DFT results

Task: estimate the PET-MAD-S 1.6 (machine-learned potential) result for rock-salt NbC (space group Fm-3m) (+0.8% biaxial strain in the (001) plane).
Answer: volume 11.5 Å³/atom
Experimentally, unstrained NbC (Fm-3m) has a volume of 11.16 Å³/atom (diffraction).

Q: What does rigid-ion Morse (force field) give for ZrGeSi2O8 (space group Imm2, #44)?
A: The volume is 9.8 Å³/atom.

Task: estimate the PET-OMAD-S (machine-learned potential) result for Si2As3PO14 (space group P1, #1).
Answer: volume 10.5 Å³/atom

Q: What does LDA give for Ni2SSe (space group P4mm, #99)?
A: The volume is 15.7 Å³/atom.

Q: What does PBEsol give for Ag3Zn3CdSn (space group Pmm2) (-1.6% biaxial strain in the (100) plane)?
A: The volume is 17.8 Å³/atom.

Task: estimate the r2SCAN result for Pb2SeTe (space group P4/mmm, #123).
Answer: volume 32.3 Å³/atom

Task: estimate the PET-OMAD-S (machine-learned potential) result for NbTaLi2O6 (space group R3, #146).
Answer: volume 10.5 Å³/atom

Task: estimate the PBE result for Mg2SSe (space group P-4m2, #115).
Answer: volume 24.9 Å³/atom

Q: What does rev-vdW-DF2 give for CdPbS2 (space group Amm2, #38)?
A: The volume is 23.9 Å³/atom.

Task: estimate the PBE+D3 result for Ge3Si3N8 (space group R3, #146).
Answer: volume 10.6 Å³/atom

Q: What does PBE give for cadmium tin arsenide (CdSnAs2) (space group R-3m, #166)?
A: The volume is 23.4 Å³/atom.

Task: estimate the rev-vdW-DF2 result for wurtzite gallium nitride (space group P63mc, #186).
Answer: volume 11.6 Å³/atom
In the lab, GaN (P63mc) shows a volume of 11.52 Å³/atom (diffraction).

Q: What does PET-OMAD-S (machine-learned potential) give for SnSi3 (space group R3m, #160) (+0.75% biaxial strain in the (0001) plane)?
A: The volume is 23.5 Å³/atom.

Task: estimate the PET-OMat-S (machine-learned potential) result for Li3CaMnAs3 (space group R-3).
Answer: volume 19.8 Å³/atom

Task: estimate the PBEsol result for Ti5NbC2N2 (space group C2, #5).
Answer: volume 11.5 Å³/atom

Task: estimate the LDA result for Ni2CoFe (space group Pmm2, #25) (-0.5% uniaxial strain along [001]).
Answer: volume 10.2 Å³/atom